DFT results

CdI2-type titanium(IV) telluride, under an applied pressure of 1 GPa
functional: PBE+D3(BJ)
cell parameter a: 3.672 Å
cell parameter along the c axis: 6.313 Å
theoretical density: 6.828 g/cc
average nearest-neighbor distance: 2.738 Å
minimum first-shell coordination distance d_min of Te: 2.738 Å
longest center-to-vertex distance in the Te coordination polyhedron: 2.738 Å
measured: TiTe2 (CdI2 type, P-3m1) at ambient pressure: a = 3.782 Å (X-ray diffraction); TiTe2 (P-3m1) at ambient pressure: density = 6.28 g/cm³

Li2Ba2Cd3Sn3 (Cm), (100) biaxial strain, ε = -2.25%
functional: PBEsol
remark: doubtful: the k-mesh, or the interpolation on it, may be too coarse
cell parameter a: 13.13 Å
unit cell dimension b: 4.655 Å
cell parameter along the c axis: 9.253 Å
theoretical density: 6.173 g/cc
average nearest-neighbor distance: 2.900 Å
minimum first-shell coordination distance d_min of Sn: 2.695 Å

Sr2RhO2S2 (Imm2)
functional: PBE
cell parameter a: 4.018 Å
unit cell dimension b: 4.546 Å
cell parameter along the c axis: 14.32 Å
theoretical density: 4.750 g/cc
average nearest-neighbor distance: 2.291 Å
minimum first-shell coordination distance d_min of S: 2.350 Å

Er5Fe2B7 (Cmmm)
functional: PBE
cell parameter a: 7.898 Å
unit cell dimension b: 14.13 Å
cell parameter along the c axis: 3.780 Å

ilmenite-type magnesium metagermanate, uniaxial strain ∥ [11-20]: +0.75%
functional: LDA
cell parameter a: 4.919 Å
cell parameter along the c axis: 13.59 Å
theoretical density: 5.048 g/cc
average nearest-neighbor distance: 1.888 Å
minimum first-shell coordination distance d_min of Ge: 1.858 Å
longest center-to-vertex distance in the Ge coordination polyhedron: 1.952 Å
measured: MgGeO3 (ilmenite, R-3): a = 4.936, c = 13.76 Å (high-pressure form); unstrained MgGeO3 (ilmenite, R-3): density = 4.97 g/cm³

1T-hafnium(IV) sulfide (P-3m1), (0001) biaxial strain, ε = -0.5%
functional: PBE+D3(BJ)
cell parameter a: 3.587 Å
cell parameter along the c axis: 5.758 Å
theoretical density: 6.280 g/cc
average nearest-neighbor distance: 2.538 Å
minimum first-shell coordination distance d_min of Hf: 2.538 Å
longest center-to-vertex distance in the Hf coordination polyhedron: 2.538 Å
measured: unstrained HfS2 (CdI2 type, P-3m1): a = 3.635 Å; unstrained HfS2 (hexagonal, P-3m1): density = 6.03 g/cm³ (theoretical density)

LaMn2Si2 (I4/mmm)
functional: PBE
cell parameter a: 4.010 Å
cell parameter along the c axis: 10.63 Å
theoretical density: 5.924 g/cc
average nearest-neighbor distance: 2.537 Å
minimum first-shell coordination distance d_min of Mn: 2.385 Å
longest center-to-vertex distance in the Mn coordination polyhedron: 2.385 Å
measured: a = 4.108, c = 10.685 Å (diffraction)

CsAg2In2As3 (P-4m2), (001) biaxial strain, ε = -0.75%
functional: PBEsol
cell parameter a: 4.381 Å
cell parameter along the c axis: 10.80 Å
theoretical density: 6.432 g/cc
average nearest-neighbor distance: 2.784 Å
minimum first-shell coordination distance d_min of In: 2.729 Å
longest center-to-vertex distance in the In coordination polyhedron: 3.109 Å

CsRb2CrO3 (P213)
functional: PBE+U
cell parameter a: 8.941 Å

CaMn4O8 (R-3m), -1% biaxial strain in the (0001) plane
functional: PBEsol
cell parameter a: 5.554 Å
cell parameter along the c axis: 16.77 Å
theoretical density: 4.311 g/cc
average nearest-neighbor distance: 1.939 Å
minimum first-shell coordination distance d_min of O: 1.890 Å
longest center-to-vertex distance in the O coordination polyhedron: 1.926 Å

Ni4Ti3Al (Im-3m)
functional: PBEsol
cell parameter a: 5.899 Å
theoretical density: 6.558 g/cc
average nearest-neighbor distance: 2.554 Å

TiWO5 (I4mm), under an applied pressure of 9 GPa
functional: PBE
cell parameter a: 5.127 Å
cell parameter along the c axis: 8.793 Å
theoretical density: 4.478 g/cc
average nearest-neighbor distance: 1.825 Å
minimum first-shell coordination distance d_min of Ti: 1.821 Å
longest center-to-vertex distance in the Ti coordination polyhedron: 1.865 Å

NbTi2Si6 (C222), uniaxial strain ∥ [010]: +0.75%
functional: PBE
cell parameter a: 4.759 Å
unit cell dimension b: 8.285 Å
cell parameter along the c axis: 6.595 Å
theoretical density: 4.562 g/cc
average nearest-neighbor distance: 2.574 Å
minimum first-shell coordination distance d_min of Si: 2.547 Å

Sr3Ru2SnO9 (P4/mmm), -1% biaxial strain in the (110) plane
functional: PBE
cell parameter a: 4.014 Å
cell parameter along the c axis: 11.95 Å
theoretical density: 6.274 g/cc
average nearest-neighbor distance: 2.146 Å
minimum first-shell coordination distance d_min of Ru: 1.940 Å
longest center-to-vertex distance in the Ru coordination polyhedron: 2.007 Å

TlVOF4 (P21/c)
functional: PBE+U
cell parameter a: 6.255 Å
unit cell dimension b: 5.438 Å
cell parameter along the c axis: 14.88 Å
lattice parameter β (conventional cell): 101.2 deg

Ni4SiGe3 (Pm), at 6 GPa
functional: PBEsol
cell parameter a: 5.198 Å
unit cell dimension b: 3.411 Å
cell parameter along the c axis: 5.585 Å
theoretical density: 8.062 g/cc
average nearest-neighbor distance: 2.292 Å
minimum first-shell coordination distance d_min of Ni: 2.246 Å

ilmenite sodium metaniobate, uniaxial strain ∥ [11-20]: +1%
functional: PBE
cell parameter a: 5.378 Å
cell parameter along the c axis: 15.86 Å
theoretical density: 4.081 g/cc
average nearest-neighbor distance: 1.998 Å
minimum first-shell coordination distance d_min of O: 1.897 Å
longest center-to-vertex distance in the O coordination polyhedron: 1.903 Å
measured: unstrained NaNbO3 (R-3): a = 5.343, c = 15.649 Å (time-of-flight powder neutron diffraction); unstrained NaNbO3 (orthorhombic, Pbcm): density = 4.55 g/cm³

Cr3Mn3Zn2C2 (P-4m2)
functional: PBE
cell parameter a: 3.879 Å
cell parameter along the c axis: 7.722 Å
theoretical density: 6.798 g/cc
average nearest-neighbor distance: 2.094 Å
minimum first-shell coordination distance d_min of Mn: 1.929 Å
longest center-to-vertex distance in the Mn coordination polyhedron: 1.939 Å

Sr2HfTiO6 (Amm2), (100) biaxial strain, ε = -1.5%
functional: PBE
cell parameter a: 8.067 Å
unit cell dimension b: 5.689 Å
cell parameter along the c axis: 5.757 Å
theoretical density: 6.255 g/cc
average nearest-neighbor distance: 2.083 Å
minimum first-shell coordination distance d_min of Sr: 2.670 Å

Cr5MnO12 (C2)
functional: PBE+U
cell parameter a: 10.03 Å
unit cell dimension b: 9.240 Å
cell parameter along the c axis: 5.612 Å
lattice parameter β (conventional cell): 110.8 deg

Sb2CO5 (Imm2), at 3 GPa
functional: PBE+D3(BJ)
cell parameter a: 3.399 Å
unit cell dimension b: 4.478 Å
cell parameter along the c axis: 13.25 Å
theoretical density: 5.525 g/cc
average nearest-neighbor distance: 1.721 Å
minimum first-shell coordination distance d_min of C: 1.283 Å

Mn3Fe3Ga2 (Amm2), -1.5% biaxial strain in the (010) plane
functional: PBEsol
cell parameter a: 4.023 Å
unit cell dimension b: 5.280 Å
cell parameter along the c axis: 8.699 Å
theoretical density: 8.479 g/cc
average nearest-neighbor distance: 2.434 Å
minimum first-shell coordination distance d_min of Mn: 2.401 Å

Cs2Sn2Br3I3 (Cmmm)
functional: PBEsol
cell parameter a: 11.96 Å
unit cell dimension b: 12.35 Å
cell parameter along the c axis: 5.735 Å
theoretical density: 4.405 g/cc
average nearest-neighbor distance: 3.132 Å
minimum first-shell coordination distance d_min of Cs: 3.833 Å

InBi (indium monobismuthide) (P4/nmm), (001) biaxial strain, ε = +1.5%
functional: PBE
cell parameter a: 5.045 Å
cell parameter along the c axis: 4.915 Å
theoretical density: 8.597 g/cc
average nearest-neighbor distance: 3.180 Å
minimum first-shell coordination distance d_min of In: 3.180 Å
longest center-to-vertex distance in the In coordination polyhedron: 3.903 Å
measured: unstrained InBi (PbO type, P4/nmm): a = 5.012, c = 4.779 Å (neutron powder diffraction)

layered perovskite Li2La2Ti3O10
functional: PBEsol
cell parameter a: 3.836 Å
cell parameter along the c axis: 26.25 Å
theoretical density: 5.118 g/cc
average nearest-neighbor distance: 1.976 Å
minimum first-shell coordination distance d_min of La: 2.511 Å
longest center-to-vertex distance in the La coordination polyhedron: 2.866 Å
measured: a = 3.83, c = 26.56 Å (powder X-ray diffraction)

KCoF4 (Amm2)
functional: PBE+U
cell parameter a: 3.942 Å
unit cell dimension b: 15.81 Å
cell parameter along the c axis: 9.062 Å

L10 NiZn, (001) biaxial strain, ε = +3%
functional: PBE
cell parameter a: 2.792 Å
cell parameter along the c axis: 3.135 Å
theoretical density: 8.428 g/cc
average nearest-neighbor distance: 2.521 Å
minimum first-shell coordination distance d_min of Ni: 2.521 Å
longest center-to-vertex distance in the Ni coordination polyhedron: 2.792 Å
measured: unstrained NiZn (L1_0, P4/mmm): a = 2.76, c = 3.22 Å (small primitive tetragonal cell)

InGa3SeS3 (P3m1)
functional: PBE+D3(BJ)
cell parameter a: 3.701 Å
cell parameter along the c axis: 15.77 Å
theoretical density: 4.430 g/cc
average nearest-neighbor distance: 2.426 Å
minimum first-shell coordination distance d_min of S: 2.372 Å
longest center-to-vertex distance in the S coordination polyhedron: 2.496 Å

Al2GaPAs2 (Immm), under an applied pressure of 2 GPa
functional: PBEsol
cell parameter a: 3.575 Å
unit cell dimension b: 5.149 Å
cell parameter along the c axis: 11.23 Å
theoretical density: 4.890 g/cc
average nearest-neighbor distance: 2.532 Å
average nearest-neighbor distance at the 6-coordinate Al site: 2.567 Å

Mg2HgIn2Pb (Pm), (010) biaxial strain, ε = -2%
functional: PBEsol
cell parameter a: 6.445 Å
unit cell dimension b: 4.563 Å
cell parameter along the c axis: 9.609 Å
theoretical density: 8.066 g/cc
average nearest-neighbor distance: 3.051 Å
minimum first-shell coordination distance d_min of In: 3.074 Å

Li2BiSbO6 (R3), (0001) biaxial strain, ε = -0.8%
functional: PBEsol
cell parameter a: 5.309 Å
cell parameter along the c axis: 14.45 Å
theoretical density: 6.224 g/cc
average nearest-neighbor distance: 2.027 Å
minimum first-shell coordination distance d_min of O: 1.984 Å
longest center-to-vertex distance in the O coordination polyhedron: 2.348 Å

FeCoNi2 (F-43m)
functional: PBE
cell parameter a: 5.648 Å
theoretical density: 8.559 g/cc
average nearest-neighbor distance: 2.446 Å